DFT results

According to HSE12, RbSnSb [R3m, rhombohedral] has a V/N of 38.9 A^3/atom.
At the DFT (LDA) level, BiAsO4 (bismuth arsenate) [I41/a, tetragonal] shows a V/N of 12.5 A^3/atom. In experiments on it, the volume is 12.58 Å³/atom (diffraction).